When unstrained HgSe (F-43m) is measured, the volume is 27.98 Å³/atom (diffraction). When zinc-blende HgSe [F-43m] (+1.5% biaxial strain in the (001) plane) is calculated with PBEsol, the average volume per atom is 29.0 Å³ per atom. When the molybdenum germanide MoGe [P213, #198] is calculated with PBEsol, the average volume per atom is 15.1 Å³ per atom. When BeP2Sc2Te [P-6m2, #187] is calculated with r2SCAN, the average volume per atom is 24.2 Å³ per atom. We ran PBEsol on the tungsten molybdenum sulfide W2MoS9 [P-3m1, #164] and found that its average volume per atom is 24.9 Å³ per atom. We ran PBEsol on GaAl3N4 [Cc] and found that its average volume per atom is 10.7 Å³ per atom. When T′-phase CuO4Sm2 is calculated with PBEsol, the average volume per atom is 12.6 Å³ per atom. We ran vdW-DF-cx on the Rh-Co compound RhCo2 [P-3m1, #164] and found that its average volume per atom is 11.8 Å³ per atom. We ran PBEsol on As2CrKS7 [C2, #5] and found that its average volume per atom is 24.7 Å³ per atom. As measured, Na6MnCl8 (Fm-3m) has a volume of 23.59 Å³/atom (diffraction). We ran PET-OMat-S (machine-learned potential) on the sodium manganese chloride Na6MnCl8 [Fm-3m, #225] and found that its average volume per atom is 24.2 Å³ per atom. When the barium silver titanium selenide BaAg2TiSe4 [I222, #23] (-3% isotropic strain within the (010) plane) is calculated with PBE, the average volume per atom is 27.7 Å³ per atom. When CoZnVO4 [P4122] is calculated with PBE+U, the average volume per atom is 10.9 Å³ per atom. We ran SevenNet-l3i5 (machine-learned potential) on Sc2AlInN4 [Pmm2] and found that its average volume per atom is 11.3 Å³ per atom. Measurements on unstrained HLi (Fm-3m) find a volume of 8.45 Å³/atom (diffraction). We ran PBEsol on rock salt HLi (-3.6% isotropic strain within the (111) plane) and found that its average volume per atom is 7.4 Å³ per atom. When the cadmium mercury telluride CdHg5Te6 [C2, #5] (+3% isotropic strain within the (001) plane) is calculated with PET-OMat-S (machine-learned potential), the average volume per atom is 35.1 Å³ per atom. We ran PBE+U on EuMnIn4 [Pmma] and found that its average volume per atom is 25.0 Å³ per atom. We ran PBE on the magnesium iron fluoride MgFeF4 [Cmmm, #65] and found that its average volume per atom is 11.9 Å³ per atom. We ran PET-OMat-S (machine-learned potential) on the Fe-Cd-Sn compound Fe3CdSn [R3m, #160] (+0.75% isotropic strain within the (0001) plane) and found that its average volume per atom is 16.2 Å³ per atom. When CNZr2 [C2/c, #15] is calculated with PBEsol, the average volume per atom is 12.3 Å³ per atom. Measurements on unstrained N4Si3 (P31c) find a volume of 10.49 Å³/atom (diffraction). We ran GFN1-xTB (tight binding) on alpha-N4Si3 (-3% isotropic strain within the (0001) plane) and found that its average volume per atom is 11.0 Å³ per atom. We ran SevenNet-l3i5 (machine-learned potential) on the Pt-Au compound Pt2Au [P-3m1, #164] and found that its average volume per atom is 16.6 Å³ per atom. Experimentally, Nd2CuO4 (I4/mmm) has a volume of 13.57 Å³/atom (293 K, diffraction). We ran MACE-MPA-0 (machine-learned potential) on the neodymium copper oxide Nd2CuO4 [I4/mmm, #139] and found that its average volume per atom is 13.9 Å³ per atom. We ran PBE on CuSbTe2 [R3m, #160] (pressure: 2 GPa) and found that its average volume per atom is 30.9 Å³ per atom. When Ga3AlP3As [Cm] (+3% biaxial strain in the (001) plane) is calculated with PBEsol+D3(BJ), the average volume per atom is 21.4 Å³ per atom. Measurements on Cr2K3NaO8 (P-3m1) find a volume of 15.97 Å³/atom (diffraction). When trigonal Cr2K3NaO8 is calculated with PET-OMat-S+D3(BJ) (machine-learned potential), the average volume per atom is 15.9 Å³ per atom.